Crystal & Symmetry & Case & Theory & Remark & Result & expt. \\
\hline
Ga2S2Te & #9 & -3% uniaxial strain along [100] & HSE06 & - & softest optical mode frequency at q = 0 (negative if unstable) 55.26 cm⁻¹ & - \\
Cu2CdSnTe2S2 & #42 & - & GGA-PBEsol & - & polycrystalline shear modulus in the Voigt-Reuss-Hill approximation 20.69 GPa; VRH Young's modulus 55.67 GPa; Γ-point frequency of the computational cell's topmost phonon branch 286.1 cm⁻¹; mixing energy relative to Cu2CdSnTe4 and Cu2CdSnS4 in the I-42m structure 43.98 meV atom⁻¹; Poisson's ratio ν_H in the Hill approximation 0.346; longitudinal sound speed in the polycrystalline material 3.931 km s⁻¹ & - \\
NbGa & #63 & - & r2SCAN+rVV10 & - & formation enthalpy -0.43 eV per atom & - \\
LaScPt2 & #38 & - & BEEF-vdW & - & density of states N(E) averaged over approximately E_F ± 0.2 eV 0.741 states/eV per atom; average electron speed at the Fermi level 3.779 10⁵ m/s & - \\
Co4PtAl5 & #123 & +1.12% shear strain between [110] and [001] & MACE-MPA-0 (machine-learned potential) & - & softest optical mode frequency at q = 0 (negative if unstable) 66.99 cm⁻¹ & - \\
CaZrGeO5 & #15 & -0.8% biaxial strain in the (001) plane & GGA-PBEsol & without LO-TO splitting & highest-frequency Γ mode without LO–TO splitting 842 cm⁻¹ & - \\
Ta2W3N5 & P-6m2 & - & PET-OMat-S (machine-learned potential) & - & polycrystalline shear modulus in the Voigt-Reuss-Hill approximation 157.2 GPa; VRH Young's modulus 408.5 GPa; elastic modulus C11 588.0 GPa; elastic modulus C12 189.5 GPa; elastic modulus C13 228.6 GPa; elastic modulus C33 581.8 GPa & - \\
CsVS2 & C2/c & - & SevenNet-l3i5 (machine-learned potential) & - & atomic volume 32.1 A^3/atom & - \\
Ti2WC2Si & #187 & - & GGA-PBEsol & - & formation enthalpy -0.67 eV per atom & - \\
ZrPtCuAl & #216 & - & GGA-PBEsol & without LO-TO splitting & highest-frequency Γ mode without LO–TO splitting 252 cm⁻¹ & - \\
Cs2PdBr4 & #139 & on the lattice of Rb2PdBr4 & HSE06 & - & theoretical electronic band gap 2.85 eV & - \\
Cd2Hg4STe5 & #156 & +1.5% uniaxial strain along [1-100], other dimensions held & r²SCAN & - & ΔE vs. the undeformed cell 1.368 meV atom⁻¹; uniaxial stress (+ tensile, − compressive) 0.883 GPa & - \\
Nb2TaC3 & #71 & - & r2SCAN+SOC & - & formation enthalpy -0.71 eV per atom & - \\
SrEuIr4Ge4 & #65 & - & HSE06 & - & density of states N(E) averaged over approximately E_F ± 0.2 eV 0.222 states/eV per atom; electron spin polarization in an energy window around E_F 7.24 %; polycrystalline shear modulus in the Voigt-Reuss-Hill approximation 80.25 GPa; VRH Young's modulus 194.3 GPa; largest local magnetic moment (spin contribution) 6.945 μ_B; Poisson's ratio ν_H in the Hill approximation 0.210 & - \\
ilmenite-type MgGeO3 & #148 & -2% uniaxial strain along [0001] & r2SCAN0 & - & theoretical smallest valence-to-conduction band gap at the same k-point 7.229 eV & unstrained MgGeO3 (Pbca): optical gap = 5.68 eV (polycrystal, 295 K, diffuse reflectance) \\
MoRu2Si & #123 & - & PET-MAD-S 1.6 (machine-learned potential) & - & polycrystalline shear modulus in the Voigt-Reuss-Hill approximation 109.8 GPa; VRH Young's modulus 286.4 GPa; elastic modulus C11 402.7 GPa; elastic modulus C12 134.1 GPa; elastic modulus C13 187.2 GPa; elastic modulus C33 378.0 GPa & - \\